Simulation summary

We ran HSE06 hybrid DFT on Zn2HgTe3 [No. 1] (uniaxial strain ε = -1.2% along [001]) and found that its cell volume per atom is 27.8 Å3/atom.
We ran r²SCAN+D3(BJ) on Hg2SO4 [No. 13] (uniaxial strain ε = -0.8% along [010]) and found that its cell volume per atom is 16.6 Å3/atom. In experiments on unstrained Hg2SO4 (P2/c), the volume is 16.59 Å³/atom (295 K, diffraction).
When Hg2Ge2PAs3 [No. 7] is calculated with DFT (PBEsol), the cell volume per atom is 24.4 Å3/atom.
We ran DFT (PBEsol) on TiNi [No. 129] and found that its cell volume per atom is 13.1 Å3/atom. Experimentally, TiNi (P21/m) has a volume of 13.73 Å³/atom (diffraction).